Calculated properties

r2SCAN meta-GGA gives intermetallic LaPtAu₂ (space group C2/c) a unit-cell parameter a of 5.343 Å, a lattice parameter b of 13.76 Å, a c lattice constant of 5.350 Å, a crystallographic density D_x of 13.96 g/cm3, a mean NN distance of 2.821 Å and a β (conventional cell) of 118.3 deg.

r2SCAN+rVV10 gives Rb₂Pb₂AsP (space group R3m) (on the lattice of Cs2Pb2AsP) a calculated band gap E_g of 0.5 eV.

GW (G0W0 from PBE) gives ordered Al₀.₅Ga₁.₅O₃ (space group R3) (+3% biaxial strain in the (0001) plane) a calculated band gap E_g of 4.7 eV. Experimentally, Al0.5Ga1.5O3 (alloy, monoclinic beta, C2/m) has a band gap of 5.15 eV (film, XPS energy loss onset).

DFT-LDA predicts that ReMoS₂Se₂ (space group R3m) has a N(E) within ~0.2 eV of E_F of 0.659 states/eV per atom.

rVV10 gives W5Se2 (space group I4/mmm) an E_f of 0.1 eV/atom.

DFT (PBEsol) gives In6P3AsSb2 (space group P3m1) a V/N of 29 Å3/atom.

DFT (PBEsol) gives intermetallic Fe₂Pt₃Pd₇ (space group C2/m) (+1.8% shear strain between [010] and [100]) a total magnetic moment per atom of 0.8 μ_B/atom.

rMS-RPBEl gives intermetallic BaAgAlGa₂ (space group Imm2) (remark: doubtful: it includes the strain energy of another functional's geometry) an E_f of -0.4 eV/atom.

OFR2 predicts that intermetallic La₂PtAu (space group Pmc2₁) (remark: doubtful: it includes the strain energy of another functional's geometry) has an E_f of -1.0 eV/atom.

HSE06 hybrid DFT predicts that BaZrO₃ (barium zirconium oxide) (space group I4/mcm) has a bulk elastic modulus of 160 GPa.

B3LYP predicts that C₂H₆Zn (space group P2₁/c) has a calculated band gap E_g of 5.8 eV.

DFT-LDA predicts that LaCN₂Cl (space group P2₁/m) has a calculated smallest direct gap of 3.611 eV.

r2SCAN+rVV10+SOC predicts that intermetallic SrMg₆Zn₄ (space group P6̄m2) has a N(E) within ~0.4 eV of E_F of 0.357 states/eV per atom.

r2SCAN meta-GGA gives La₆IrO₁₂ (lanthanum iridium oxide) (space group R3̄) (+3% biaxial strain in the (0001) plane) a max. atomic spin moment m_s of 1.664 μB, a strain energy per atom of 18.01 meV atom⁻¹ and an average in-plane normal stress (+ tensile, − compressive) of 5.872 GPa.

r2SCAN0 predicts that MgGa2SiO6 (space group R3) has a calculated smallest direct gap of 6.961 eV and a median energy of optical transitions of 14.89 eV.

HLE17 predicts that rhombohedral S (at 0.5 GPa) has a calculated band gap E_g of 2.7 eV. In the lab, S (orthorhombic, Fddd) at ambient pressure shows a band gap of 2.6 eV.

PET-OMAD-S (machine-learned potential) predicts that HfZrS₂Se₂ (space group P3m1) (remark: doubtful: it includes the strain energy of another functional's geometry) has a total energy with respect to the Cm-ordered phase of -0.144 meV atom⁻¹.

PET-OMat-S (machine-learned potential) predicts that intermetallic Mg₂CoAl (space group P6₃/mmc) has a lowest optical phonon frequency at Γ (imaginary shown as negative) of 116.2 1/cm.

PET-OMat-S (machine-learned potential) gives Ge₃Si₂C (space group Cm) (+1% biaxial strain in the (001) plane) a strain energy per atom of 1.900 meV atom⁻¹ and an average in-plane normal stress (+ tensile, − compressive) of 1.738 GPa.

r2SCAN meta-GGA gives Ta4Mo3 (space group I4/mmm) (+2% uniaxial strain along [100], other dimensions held) a mean NN distance of 2.792 Å, a d_min(Mo–first shell) of 2.779 Å and a d_max from Mo to its first coordination shell of 2.822 Å.

DFT (PBEsol) gives Sr₂TiIrO₆ (strontium titanium iridium oxide) (space group C2/m) a V/N of 12 Å3/atom.

DFT (PBEsol) predicts that Fe₅Ga₂Ge (iron gallium germanide) (space group I4/mmm) (on the lattice of Fe5Si2Ge) has a total magnetic moment per atom of 0.4 μ_B/atom.

PET-MAD-S 1.6 (machine-learned potential) predicts that intermetallic HfPd₂Cu (space group Pmmn) has a shear modulus (VRH average) of 54.91 GPa, an isotropic Young's modulus in the Voigt–Reuss–Hill (VRH) scheme of 147.1 GPa, an energy difference ΔE with respect to the I4/mmm phase of 5.40 meV atom⁻¹, a polycrystalline Poisson's ratio ν (Hill average) of 0.339, an aggregate compressional wave velocity V_P of 4.260 km s⁻¹ and a transverse sound velocity v_t of the polycrystalline aggregate of 2.102 km s⁻¹.

SCAN predicts that NbSeS (space group R3̄m) has a N(E) within ~0.2 eV of E_F of 0.614 states/eV per atom.